Calculated properties

NbRh4Al5 (space group P4/mmm) | r2SCAN meta-GGA | theoretical band-gap energy 0.00 eV
ScCdAlO₄ (space group R3m, rhombohedral) | HSE12s | theoretical band-gap energy 3.92 eV
hexagonal cesium vanadium trichloride (space group P6₃/mmc, hexagonal) | HSE06 hybrid DFT (remark: not the ground state) | theoretical band-gap energy 3.25 eV
Hf2Ta3Pt (space group R-3m), on the lattice of Hf2V3Pt | DFT (PBEsol) | theoretical band-gap energy 0.00 eV
InGa₂B₂As₅ (space group R3m, rhombohedral), at 6 GPa | HISS+SOC | theoretical band-gap energy 0.56 eV
TiSiC₂ (space group R3m, rhombohedral) | HSE06 hybrid DFT | theoretical band-gap energy 1.75 eV
Sn2O3 (space group P21/c), -2.25% biaxial strain in the (001) plane, other dimensions held | rVV10 | theoretical band-gap energy 1.33 eV
Li₃BrICl (space group Cc, monoclinic), -0.75% biaxial strain in the (100) plane | r2SCANh | theoretical band-gap energy 5.65 eV
PbAgBi (space group P6₃mc, hexagonal) | EV93 | theoretical band-gap energy 0.00 eV
Mg3InN3 (space group P4/mmm) | HISS | theoretical band-gap energy 0.00 eV
Al₆PAs₅ (space group P-4m2, tetragonal) | r2SCAN meta-GGA | theoretical band-gap energy 1.73 eV
wurtzite ZnTe (space group P63mc) | GLLB-SC | theoretical band-gap energy 1.99 eV [measured: ZnTe (P63mc): band gap = 2.3 eV (nanostructure, micro-photoluminescence of single nanowires at room temperature)]
D03 Fe₃Ge, +1% biaxial strain in the (110) plane | r2SCAN meta-GGA | theoretical band-gap energy 0.00 eV
Al₂Se₅ (space group C2/m, monoclinic), -3% uniaxial strain along [010] | r2SCAN+D3(BJ) | theoretical band-gap energy 1.76 eV
ScPdNi₄ (space group F-43m, cubic) | HSE06 hybrid DFT | theoretical band-gap energy 0.00 eV
Ca₃VN₃ (space group Cmcm, orthorhombic) | HSE06 hybrid DFT | theoretical band-gap energy 1.90 eV
MgZnCd₂Te₄ (space group Cm, monoclinic), -3% biaxial strain in the (010) plane | DFT (PBEsol) | theoretical band-gap energy 0.98 eV
Li₄OBr₂ (space group I4/mmm, tetragonal), +0.75% uniaxial strain along [110] | DD-RSH-CAM | theoretical band-gap energy 7.75 eV
Li₂CdZnAs₂ (space group R3m, rhombohedral) | DFT-LDA | theoretical band-gap energy 0.29 eV
CsRbK₂CuAs₂ (space group R3m, rhombohedral) | HSE06 hybrid DFT | theoretical band-gap energy 0.00 eV
Al2CS (space group I-42d) | DD-r2SCANH | theoretical band-gap energy 2.99 eV
Cd₈S₆TeSe (space group Pm, monoclinic), on the lattice of Hg8S6TeSe | GW (G₀W₀@r2SCAN) | theoretical band-gap energy 1.84 eV
LaAlIn₂O₆ (space group R-3, rhombohedral) | QSGW | theoretical band-gap energy 5.36 eV
NaCl-type thallium iodide, on the lattice of TlAt | HSE06 hybrid DFT | theoretical band-gap energy 2.95 eV [measured: unstrained TlI (Cmcm): band gap = 2.8 eV]
FePb₂ (space group P4₂/mnm, tetragonal) | r2SCAN meta-GGA (remark: not the ground state) | theoretical band-gap energy 0.00 eV
CaZrBi₂ (space group C2/m, monoclinic) | OFR2 | theoretical band-gap energy 0.00 eV
CdZn3SeTe3 (space group Amm2) | HSE06 hybrid DFT | theoretical band-gap energy 1.81 eV
delafossite YCuO₂ (space group R-3m, rhombohedral), +0.8% biaxial strain in the (0001) plane | WC | theoretical band-gap energy 2.67 eV [measured: unstrained YCuO2 (phase not stated): optical gap = 3.5 eV]
W₃MoGeSi₇ (space group P4mm, tetragonal) | HSE06 hybrid DFT | theoretical band-gap energy 0.00 eV
Pt₅Au (space group P4/mmm, tetragonal), +2.4% biaxial strain in the (001) plane | BEEF-vdW | theoretical band-gap energy 0.00 eV
Na2BiH (space group I4mm) | MS2 | theoretical band-gap energy 0.70 eV
Pt₃Cu₂ (space group R-3m, rhombohedral), at 8 GPa | DFT-LDA | theoretical band-gap energy 0.00 eV